When the (010) surface plane of orthorhombic Sc3As2 (Pnma) (5.8 Å thick layer) is calculated with r2SCAN, the average nearest-neighbour interatomic distance is 2.711 Å, the slab thickness d between the centres of the outermost atoms is 4.029 Å and the shortest interatomic contact is 2.687 Å.
When tetragonal Cs2IrFCl5 (I4mm) is calculated with r2SCAN, the lattice constant a is 7.228 Å and the cell length c is 10.18 Å.
We ran r2SCAN+D3(BJ)-ATM on Bi substituting for Se (site 3 of 4) in In8Te3Se4S (P3m1) (1 in 12) (remark: doubtful: it includes the strain energy of another functional's geometry) and found that its substitution energy E_sub is 2.1 eV.
We ran PBEsol on a neutral V_Sc center in tetragonal Sc2Pt2In (P4/mbm) (30-atom supercell, elemental reference states) and found that its defect formation enthalpy ΔH_f is 3.6 eV.
When a Sb_Se center (site 2 of 3) in monoclinic As2Se3 (P21/c) (substitution level 1/24) is calculated with HSE06+SOC, the calculated largest energy gap near the Fermi level is 1.081 eV, the calculated E_LUMO − E_HOMO is 1.081 eV, the net spin magnetisation per cell is 0.978 μB, the largest local spin magnetic moment μ_spin is 0.485 μB and the max. abs. orbital moment on a single atom is 0.017 μB. In experiments on undoped As2Se3 (P21/c), the band gap is 1.99 eV (single crystal, 10 K, electroabsorption).
When the (11-20) surface plane of trigonal CrWCN (P3m1) (5.6 Å thick layer) is calculated with r2SCAN, the work function Φ is 4.7 eV.
We ran TM on tetragonal Ca2Pt4Zn3Sn (P-4m2) and found that its near-Fermi-level density of states (DOS, window half-width ≈ 0.4 eV) is 0.355 states/eV per atom.
When a Na_Sr center (14-fold site) in tetragonal Sr5Bi2O2 (P4/mmm) (substitution level 1/20) is calculated with HSE06, the calculated largest energy gap near the Fermi level is 1.229 eV and the calculated E_LUMO − E_HOMO is 0.000 eV.
We ran r2SCAN+SOC on a neutral V_Rh center (next to 8 Rh and 4 Sn) in tetragonal WRh6Sn (P4/mmm) (32-atom supercell) and found that its near-Fermi-level density of states (DOS, window half-width ≈ 0.4 eV) is 0.649 states/eV per atom.
We ran r2SCAN on the (100) surface of Ti3PdAl2 (Cmmm) (3.8 Å film) and found that its work function Φ is 3.9 eV.
When the (11-20) surface plane of rhombohedral Y2PtTe (R-3m) (6.1 Å thick layer) is calculated with PBEsol, the E_vac − E_VBM is 3.0 eV.
We ran r2SCAN on Hf substituting for Zr (site 1 of 2) in ZrPdAs (P63/mmc) (1 in 16) and found that its substitution energy E_sub is 0.6 eV.
When the (100) surface plane of monoclinic SrTcO3 (C2/m) (18.2 Å thick layer) is calculated with r2SCAN, the calculated E_g is 0.5 eV.
When Hf2SnS5Se (Cm) is calculated with r2SCAN+D3(BJ), the volume is 23 Å³ per atom.
When the (110) surface plane of tetragonal SrMg2Y (P4/mmm) (5.6 Å thick layer) is calculated with MACE-MPA-0 (machine-learned potential), the specific surface energy is 0.6 J m⁻².
When the (001) surface plane of monoclinic Pd2Ni (C2/m) (11.6 Å thick layer) is calculated with HSE06, the calculated E_g is 0.0 eV.
When the (001) surface plane of monoclinic ZnSb2 (P21/c) (4.3 Å thick layer) is calculated with HSE06, the specific surface energy is 0.4 J m⁻².
We ran HSE06 on rhombohedral CsRb2Ag3Sb2 (R-3m) and found that its single-crystal elastic constant C44 is 10.90 GPa, its VRH Poisson's ratio is 0.285, its v_L (polycrystal) is 2.378 km/s, its transverse elastic wave velocity in the polycrystal is 1.304 km/s and its elastic Debye temperature θ_D is 131.3 K.
We ran r2SCAN on the (010) surface plane of orthorhombic Ca3Zn (Pnma) (5.0 Å thick layer) and found that its average nearest-neighbour interatomic distance is 3.006 Å, its slab thickness d between the centres of the outermost atoms is 3.516 Å and its shortest interatomic contact is 2.968 Å.
When trigonal Ga9TeSe5S3 (P31m) (near configuration) is calculated with HSE06+D3, the calculated largest energy gap near the Fermi level is 1.726 eV, the calculated E_LUMO − E_HOMO is 1.726 eV and the defect pairing energy (negative when pairing is favourable) is 0.082 eV.
We ran HSE06 on an Al_Ga center (14-fold site) in tetragonal Rh2NiGa3 (P4/mmm) (substitution level 1/12) (remark: doubtful: it includes the strain energy of another functional's geometry) and found that its substitution energy E_sub is -0.7 eV.
When the (001) surface plane of cubic LaFeF6 (Fm-3m) (8.5 Å thick layer) is calculated with r2SCAN, the largest local spin magnetic moment μ_spin is 4.035 μB.
We ran PBEsol on trigonal TaSn2 (P3112) and found that its near-Fermi-level density of states (DOS, window half-width ≈ 0.4 eV) is 0.426 states/eV per atom.
We ran r2SCAN on rhombohedral Ba2AuO2Cl (R-3m) and found that its lattice constant a is 4.318 Å and its cell length c is 28.99 Å.
When a neutral Au-on-Zn antisite (site 3 of 4) in Mg3AuZn8 (Cm) (36-atom cell, from the pure elements) is calculated with PET-OMAD-S (machine-learned potential), the defect formation enthalpy ΔH_f is -0.8 eV.
When hexagonal Nb2GaB (P63/mmc) is calculated with PBEsol, the volume is 15 Å³ per atom.
When rhombohedral FrOsF6 (R-3) is calculated with r2SCAN+D3(BJ)-ATM, the largest local spin magnetic moment μ_spin is 1.671 μB.
When a Bi_Sb center in orthorhombic SbPS4 (C2221) (substitution level 1/8) is calculated with HSE06, the calculated largest energy gap near the Fermi level is 2.767 eV and the calculated E_LUMO − E_HOMO is 2.767 eV.
We ran r2SCAN+SOC on a neutral V_Sc center (8-fold site) in monoclinic Sc4BiSe2 (P21/m) (28-atom supercell, elemental reference states) (remark: doubtful: it includes the strain energy of another functional's geometry) and found that its defect formation enthalpy ΔH_f is 1.4 eV.
When a neutral Sc_Al center in rhombohedral Sc2Pt3Al (R-3m) (24-atom supercell, elemental reference states) is calculated with MS0 (remark: doubtful: it includes the strain energy of another functional's geometry), the defect formation enthalpy ΔH_f is 1.0 eV.
When Hf2TiS2Se4 (P3m1) is calculated with HSE06+D3(BJ), the calculated largest energy gap near the Fermi level is 0.496 eV and the calculated E_LUMO − E_HOMO is 0.496 eV.
We ran r2SCAN on a Zn_Pt center (site 1 of 4) in tetragonal WPt9In2 (P4/mmm) (dopant: Zn, 5.56%) and found that its lattice constant a is 4.003 Å, its cell length c is 11.89 Å, its average bond length at the dopant site (12 nearest neighbors) is 2.741 Å and its volume change per atom is -0.155 %.